First-principles data

r²SCAN, harmonic run on Zr2Co2In in P4/mbm finished: lowest Γ-point optical phonon frequency (r2SCAN, negative if imaginary) = 100 cm⁻¹, ω_max(Γ) (r2SCAN, no LO-TO splitting) = 261 cm⁻¹, lowest r2SCAN phonon frequency at zone-boundary points q = G/2 (negative if imaginary) = 66 cm⁻¹, r²SCAN minimum phonon frequency (negative if imaginary, otherwise set to 0) = 0 cm⁻¹, maximum phonon wavenumber at the r2SCAN level = 263 cm⁻¹, r²SCAN mean phonon frequency = 156 cm⁻¹
r²SCAN, harmonic run on cubic ZrO2 in Fm-3m finished: lowest Γ-point optical phonon frequency (r2SCAN, negative if imaginary) = 243 cm⁻¹, ω_max(Γ) (r2SCAN, no LO-TO splitting) = 574 cm⁻¹, lowest r2SCAN phonon frequency at zone-boundary points q = G/2 (negative if imaginary) = -217 cm⁻¹, r²SCAN minimum phonon frequency (negative if imaginary, otherwise set to 0) = -217 cm⁻¹, maximum phonon wavenumber at the r2SCAN level = 691 cm⁻¹; vs experiment: ZrO2 (monoclinic, P21/c): highest zone-centre phonon = 753 cm⁻¹ (powder, Raman spectroscopy)
r²SCAN, harmonic run on La7Y24GaO48 in R-3, element: Ga finished: lowest Γ-point optical phonon frequency (r2SCAN, negative if imaginary) = 68 cm⁻¹, ω_max(Γ) (r2SCAN, no LO-TO splitting) = 599 cm⁻¹, lowest r2SCAN phonon frequency at zone-boundary points q = G/2 (negative if imaginary) = 52 cm⁻¹, r²SCAN minimum phonon frequency (negative if imaginary, otherwise set to 0) = 0 cm⁻¹, maximum phonon wavenumber at the r2SCAN level = 609 cm⁻¹, r²SCAN mean phonon frequency = 303 cm⁻¹
r²SCAN, harmonic run on Sr6ScAl(BO3)6 in R-3 finished: lowest Γ-point optical phonon frequency (r2SCAN, negative if imaginary) = 105 cm⁻¹, ω_max(Γ) (r2SCAN, no LO-TO splitting) = 1338 cm⁻¹, lowest r2SCAN phonon frequency at zone-boundary points q = G/2 (negative if imaginary) = 71 cm⁻¹, r²SCAN minimum phonon frequency (negative if imaginary, otherwise set to 0) = 0 cm⁻¹, maximum phonon wavenumber at the r2SCAN level = 1376 cm⁻¹, r²SCAN mean phonon frequency = 489 cm⁻¹
r²SCAN, harmonic run on Hf2CuN in P63/mmc finished: lowest Γ-point optical phonon frequency (r2SCAN, negative if imaginary) = 35 cm⁻¹, ω_max(Γ) (r2SCAN, no LO-TO splitting) = 501 cm⁻¹, lowest r2SCAN phonon frequency at zone-boundary points q = G/2 (negative if imaginary) = 24 cm⁻¹, r²SCAN minimum phonon frequency (negative if imaginary, otherwise set to 0) = -31 cm⁻¹, maximum phonon wavenumber at the r2SCAN level = 523 cm⁻¹
r²SCAN, harmonic run on Ba7MgTa16O48 in Cm finished: lowest Γ-point optical phonon frequency (r2SCAN, negative if imaginary) = 16 cm⁻¹, ω_max(Γ) (r2SCAN, no LO-TO splitting) = 783 cm⁻¹, lowest r2SCAN phonon frequency at zone-boundary points q = G/2 (negative if imaginary) = 22 cm⁻¹, r²SCAN minimum phonon frequency (negative if imaginary, otherwise set to 0) = 0 cm⁻¹, maximum phonon wavenumber at the r2SCAN level = 783 cm⁻¹, r²SCAN mean phonon frequency = 354 cm⁻¹
r²SCAN+rVV10, harmonic run on BiSc3(BO3)4 in R32 finished: lowest Γ-point optical phonon frequency (r2SCAN, negative if imaginary) = -63 cm⁻¹, ω_max(Γ) (r2SCAN, no LO-TO splitting) = 1276 cm⁻¹, lowest r2SCAN phonon frequency at zone-boundary points q = G/2 (negative if imaginary) = 44 cm⁻¹, r²SCAN minimum phonon frequency (negative if imaginary, otherwise set to 0) = -63 cm⁻¹, maximum phonon wavenumber at the r2SCAN level = 1406 cm⁻¹
harmonic phonons (r²SCAN, with PBEsol+U's Born charges) run on 6H-SrMnO3 finished: lowest Γ-point optical phonon frequency (r2SCAN, negative if imaginary) = 31 cm⁻¹, ω_max(Γ) (r2SCAN, no LO-TO splitting) = 815 cm⁻¹, lowest r2SCAN phonon frequency at zone-boundary points q = G/2 (negative if imaginary) = 29 cm⁻¹, r²SCAN minimum phonon frequency (negative if imaginary, otherwise set to 0) = -17 cm⁻¹, maximum phonon wavenumber at the r2SCAN level = 815 cm⁻¹; vs experiment: SrMnO3 (Pm-3m): highest zone-centre phonon = 508 cm⁻¹ (polycrystal, 95.8% dense, 80 K, Raman)
r²SCAN, harmonic run on Sr16ZrGe15O48 in Fm-3m finished: lowest Γ-point optical phonon frequency (r2SCAN, negative if imaginary) = 26 cm⁻¹, ω_max(Γ) (r2SCAN, no LO-TO splitting) = 892 cm⁻¹, lowest r2SCAN phonon frequency at zone-boundary points q = G/2 (negative if imaginary) = 53 cm⁻¹, r²SCAN minimum phonon frequency (negative if imaginary, otherwise set to 0) = 0 cm⁻¹, maximum phonon wavenumber at the r2SCAN level = 892 cm⁻¹, r²SCAN mean phonon frequency = 330 cm⁻¹
harmonic phonons (r²SCAN+rVV10, with PBEsol+U's Born charges) run on Li2ReBr6 in C2/m finished: lowest Γ-point optical phonon frequency (r2SCAN, negative if imaginary) = 59 cm⁻¹, ω_max(Γ) (r2SCAN, no LO-TO splitting) = 279 cm⁻¹, lowest r2SCAN phonon frequency at zone-boundary points q = G/2 (negative if imaginary) = 18 cm⁻¹, r²SCAN minimum phonon frequency (negative if imaginary, otherwise set to 0) = 0 cm⁻¹, maximum phonon wavenumber at the r2SCAN level = 309 cm⁻¹, r²SCAN mean phonon frequency = 147 cm⁻¹
r²SCAN, harmonic run on Heusler ScPt2Al finished: lowest Γ-point optical phonon frequency (r2SCAN, negative if imaginary) = 61 cm⁻¹, ω_max(Γ) (r2SCAN, no LO-TO splitting) = 281 cm⁻¹, lowest r2SCAN phonon frequency at zone-boundary points q = G/2 (negative if imaginary) = -39 cm⁻¹, r²SCAN minimum phonon frequency (negative if imaginary, otherwise set to 0) = -43 cm⁻¹, maximum phonon wavenumber at the r2SCAN level = 326 cm⁻¹
r²SCAN, harmonic run on LiRh31 in Pm-3m, element: Li finished: lowest Γ-point optical phonon frequency (r2SCAN, negative if imaginary) = 124 cm⁻¹, ω_max(Γ) (r2SCAN, no LO-TO splitting) = 407 cm⁻¹, lowest r2SCAN phonon frequency at zone-boundary points q = G/2 (negative if imaginary) = 77 cm⁻¹, r²SCAN minimum phonon frequency (negative if imaginary, otherwise set to 0) = 0 cm⁻¹, maximum phonon wavenumber at the r2SCAN level = 408 cm⁻¹, r²SCAN mean phonon frequency = 180 cm⁻¹
r²SCAN+rVV10, harmonic run on Ag2ZnSiSe4 in I-4 finished: lowest Γ-point optical phonon frequency (r2SCAN, negative if imaginary) = 15 cm⁻¹, ω_max(Γ) (r2SCAN, no LO-TO splitting) = 400 cm⁻¹, lowest r2SCAN phonon frequency at zone-boundary points q = G/2 (negative if imaginary) = 22 cm⁻¹, r²SCAN minimum phonon frequency (negative if imaginary, otherwise set to 0) = 0 cm⁻¹, maximum phonon wavenumber at the r2SCAN level = 420 cm⁻¹, r²SCAN mean phonon frequency = 158 cm⁻¹
r²SCAN, harmonic run on Th3Pd2Si4 in C2/m finished: lowest Γ-point optical phonon frequency (r2SCAN, negative if imaginary) = 70 cm⁻¹, ω_max(Γ) (r2SCAN, no LO-TO splitting) = 402 cm⁻¹, lowest r2SCAN phonon frequency at zone-boundary points q = G/2 (negative if imaginary) = 49 cm⁻¹, r²SCAN minimum phonon frequency (negative if imaginary, otherwise set to 0) = 0 cm⁻¹, maximum phonon wavenumber at the r2SCAN level = 409 cm⁻¹, r²SCAN mean phonon frequency = 181 cm⁻¹
r²SCAN, harmonic run on Sc2Ni3Ge5 in Cmc21 finished: lowest Γ-point optical phonon frequency (r2SCAN, negative if imaginary) = 65 cm⁻¹, ω_max(Γ) (r2SCAN, no LO-TO splitting) = 302 cm⁻¹, lowest r2SCAN phonon frequency at zone-boundary points q = G/2 (negative if imaginary) = 37 cm⁻¹, r²SCAN minimum phonon frequency (negative if imaginary, otherwise set to 0) = 0 cm⁻¹, maximum phonon wavenumber at the r2SCAN level = 302 cm⁻¹, r²SCAN mean phonon frequency = 174 cm⁻¹
r²SCAN+rVV10, harmonic run on BiZr2O2 in I4/mmm finished: lowest Γ-point optical phonon frequency (r2SCAN, negative if imaginary) = 115 cm⁻¹, ω_max(Γ) (r2SCAN, no LO-TO splitting) = 530 cm⁻¹, lowest r2SCAN phonon frequency at zone-boundary points q = G/2 (negative if imaginary) = 70 cm⁻¹, r²SCAN minimum phonon frequency (negative if imaginary, otherwise set to 0) = 0 cm⁻¹, maximum phonon wavenumber at the r2SCAN level = 544 cm⁻¹, r²SCAN mean phonon frequency = 259 cm⁻¹
harmonic phonons (r²SCAN, with PBEsol+U's Born charges) run on CsIrO4 in I41/a finished: lowest Γ-point optical phonon frequency (r2SCAN, negative if imaginary) = 27 cm⁻¹, ω_max(Γ) (r2SCAN, no LO-TO splitting) = 901 cm⁻¹, lowest r2SCAN phonon frequency at zone-boundary points q = G/2 (negative if imaginary) = 11 cm⁻¹, r²SCAN minimum phonon frequency (negative if imaginary, otherwise set to 0) = 0 cm⁻¹, maximum phonon wavenumber at the r2SCAN level = 901 cm⁻¹, r²SCAN mean phonon frequency = 278 cm⁻¹
r²SCAN, harmonic run on rock-salt ScSe in Fm-3m finished: lowest Γ-point optical phonon frequency (r2SCAN, negative if imaginary) = 237 cm⁻¹, ω_max(Γ) (r2SCAN, no LO-TO splitting) = 237 cm⁻¹, lowest r2SCAN phonon frequency at zone-boundary points q = G/2 (negative if imaginary) = 38 cm⁻¹, r²SCAN minimum phonon frequency (negative if imaginary, otherwise set to 0) = 0 cm⁻¹, maximum phonon wavenumber at the r2SCAN level = 239 cm⁻¹, r²SCAN mean phonon frequency = 154 cm⁻¹
r²SCAN+rVV10, harmonic run on rocksalt PbSe in Fm-3m, element: Pb finished: lowest Γ-point optical phonon frequency (r2SCAN, negative if imaginary) = 44 cm⁻¹, ω_max(Γ) (r2SCAN, no LO-TO splitting) = 44 cm⁻¹, lowest r2SCAN phonon frequency at zone-boundary points q = G/2 (negative if imaginary) = 35 cm⁻¹, r²SCAN minimum phonon frequency (negative if imaginary, otherwise set to 0) = 0 cm⁻¹, maximum phonon wavenumber at the r2SCAN level = 156 cm⁻¹, r²SCAN mean phonon frequency = 82 cm⁻¹; vs experiment: zone-centre TO phonon = 5.4 meV, or 43.6 cm⁻¹ (far-infrared reflection)
r²SCAN, harmonic run on C54 TiSi2 in Fddd finished: lowest Γ-point optical phonon frequency (r2SCAN, negative if imaginary) = 197 cm⁻¹, ω_max(Γ) (r2SCAN, no LO-TO splitting) = 442 cm⁻¹, lowest r2SCAN phonon frequency at zone-boundary points q = G/2 (negative if imaginary) = 125 cm⁻¹, r²SCAN minimum phonon frequency (negative if imaginary, otherwise set to 0) = 0 cm⁻¹, maximum phonon wavenumber at the r2SCAN level = 442 cm⁻¹, r²SCAN mean phonon frequency = 281 cm⁻¹
harmonic phonons (r²SCAN, with PBEsol+U's Born charges) run on Ba2NbF8 in Pnma finished: lowest Γ-point optical phonon frequency (r2SCAN, negative if imaginary) = 48 cm⁻¹, ω_max(Γ) (r2SCAN, no LO-TO splitting) = 568 cm⁻¹, lowest r2SCAN phonon frequency at zone-boundary points q = G/2 (negative if imaginary) = 32 cm⁻¹, r²SCAN minimum phonon frequency (negative if imaginary, otherwise set to 0) = 0 cm⁻¹, maximum phonon wavenumber at the r2SCAN level = 578 cm⁻¹, r²SCAN mean phonon frequency = 253 cm⁻¹
r²SCAN, harmonic run on Ag8In8OTe7Se8 in C2 finished: lowest Γ-point optical phonon frequency (r2SCAN, negative if imaginary) = 22 cm⁻¹, ω_max(Γ) (r2SCAN, no LO-TO splitting) = 504 cm⁻¹, lowest r2SCAN phonon frequency at zone-boundary points q = G/2 (negative if imaginary) = 19 cm⁻¹, r²SCAN minimum phonon frequency (negative if imaginary, otherwise set to 0) = 0 cm⁻¹, maximum phonon wavenumber at the r2SCAN level = 508 cm⁻¹, r²SCAN mean phonon frequency = 117 cm⁻¹
harmonic phonons (r²SCAN, with PBEsol+U's Born charges) run on FeGa7Al24N32 in Cm, element: Fe finished: lowest Γ-point optical phonon frequency (r2SCAN, negative if imaginary) = 161 cm⁻¹, ω_max(Γ) (r2SCAN, no LO-TO splitting) = 817 cm⁻¹, lowest r2SCAN phonon frequency at zone-boundary points q = G/2 (negative if imaginary) = 105 cm⁻¹, r²SCAN minimum phonon frequency (negative if imaginary, otherwise set to 0) = 0 cm⁻¹, maximum phonon wavenumber at the r2SCAN level = 864 cm⁻¹, r²SCAN mean phonon frequency = 502 cm⁻¹
r²SCAN, harmonic run on ThAg2 in P6/mmm finished: lowest Γ-point optical phonon frequency (r2SCAN, negative if imaginary) = 81 cm⁻¹, ω_max(Γ) (r2SCAN, no LO-TO splitting) = 154 cm⁻¹, lowest r2SCAN phonon frequency at zone-boundary points q = G/2 (negative if imaginary) = 24 cm⁻¹, r²SCAN minimum phonon frequency (negative if imaginary, otherwise set to 0) = 0 cm⁻¹, maximum phonon wavenumber at the r2SCAN level = 162 cm⁻¹, r²SCAN mean phonon frequency = 94 cm⁻¹
r²SCAN, harmonic run on Ba3SiO5 in I4/mcm finished: lowest Γ-point optical phonon frequency (r2SCAN, negative if imaginary) = 43 cm⁻¹, ω_max(Γ) (r2SCAN, no LO-TO splitting) = 899 cm⁻¹, lowest r2SCAN phonon frequency at zone-boundary points q = G/2 (negative if imaginary) = 38 cm⁻¹, r²SCAN minimum phonon frequency (negative if imaginary, otherwise set to 0) = 0 cm⁻¹, maximum phonon wavenumber at the r2SCAN level = 955 cm⁻¹, r²SCAN mean phonon frequency = 307 cm⁻¹
r²SCAN, harmonic run on Pb15ZnTe16 in Im-3m finished: lowest Γ-point optical phonon frequency (r2SCAN, negative if imaginary) = -65 cm⁻¹, ω_max(Γ) (r2SCAN, no LO-TO splitting) = 108 cm⁻¹, lowest r2SCAN phonon frequency at zone-boundary points q = G/2 (negative if imaginary) = -65 cm⁻¹, r²SCAN minimum phonon frequency (negative if imaginary, otherwise set to 0) = -65 cm⁻¹, maximum phonon wavenumber at the r2SCAN level = 119 cm⁻¹
r²SCAN, harmonic run on ZnCN2 in I-42d finished: lowest Γ-point optical phonon frequency (r2SCAN, negative if imaginary) = 57 cm⁻¹, ω_max(Γ) (r2SCAN, no LO-TO splitting) = 2107 cm⁻¹, lowest r2SCAN phonon frequency at zone-boundary points q = G/2 (negative if imaginary) = 50 cm⁻¹, r²SCAN minimum phonon frequency (negative if imaginary, otherwise set to 0) = 0 cm⁻¹, maximum phonon wavenumber at the r2SCAN level = 2233 cm⁻¹, r²SCAN mean phonon frequency = 566 cm⁻¹
r²SCAN+rVV10, harmonic run on KCuTe2 in P4/nmm finished: lowest Γ-point optical phonon frequency (r2SCAN, negative if imaginary) = 23 cm⁻¹, ω_max(Γ) (r2SCAN, no LO-TO splitting) = 162 cm⁻¹, lowest r2SCAN phonon frequency at zone-boundary points q = G/2 (negative if imaginary) = 15 cm⁻¹, r²SCAN minimum phonon frequency (negative if imaginary, otherwise set to 0) = 0 cm⁻¹, maximum phonon wavenumber at the r2SCAN level = 162 cm⁻¹, r²SCAN mean phonon frequency = 100 cm⁻¹
r²SCAN, harmonic run on Ti3VC4 in Cmmm finished: lowest Γ-point optical phonon frequency (r2SCAN, negative if imaginary) = 197 cm⁻¹, ω_max(Γ) (r2SCAN, no LO-TO splitting) = 766 cm⁻¹, lowest r2SCAN phonon frequency at zone-boundary points q = G/2 (negative if imaginary) = 121 cm⁻¹, r²SCAN minimum phonon frequency (negative if imaginary, otherwise set to 0) = 0 cm⁻¹, maximum phonon wavenumber at the r2SCAN level = 766 cm⁻¹, r²SCAN mean phonon frequency = 443 cm⁻¹
r²SCAN+rVV10, harmonic run on CdAlSbTe in R3m finished: lowest Γ-point optical phonon frequency (r2SCAN, negative if imaginary) = 37 cm⁻¹, ω_max(Γ) (r2SCAN, no LO-TO splitting) = 305 cm⁻¹, lowest r2SCAN phonon frequency at zone-boundary points q = G/2 (negative if imaginary) = 27 cm⁻¹, r²SCAN minimum phonon frequency (negative if imaginary, otherwise set to 0) = 0 cm⁻¹, maximum phonon wavenumber at the r2SCAN level = 322 cm⁻¹, r²SCAN mean phonon frequency = 149 cm⁻¹
r²SCAN+rVV10, harmonic run on Cs2HfSe3 in Cmcm finished: lowest Γ-point optical phonon frequency (r2SCAN, negative if imaginary) = 31 cm⁻¹, ω_max(Γ) (r2SCAN, no LO-TO splitting) = 260 cm⁻¹, lowest r2SCAN phonon frequency at zone-boundary points q = G/2 (negative if imaginary) = 14 cm⁻¹, r²SCAN minimum phonon frequency (negative if imaginary, otherwise set to 0) = 0 cm⁻¹, maximum phonon wavenumber at the r2SCAN level = 270 cm⁻¹, r²SCAN mean phonon frequency = 104 cm⁻¹
r²SCAN+rVV10, harmonic run on Y3SiN2 in P63/mmc finished: lowest Γ-point optical phonon frequency (r2SCAN, negative if imaginary) = 57 cm⁻¹, ω_max(Γ) (r2SCAN, no LO-TO splitting) = 491 cm⁻¹, lowest r2SCAN phonon frequency at zone-boundary points q = G/2 (negative if imaginary) = -79 cm⁻¹, r²SCAN minimum phonon frequency (negative if imaginary, otherwise set to 0) = -79 cm⁻¹, maximum phonon wavenumber at the r2SCAN level = 501 cm⁻¹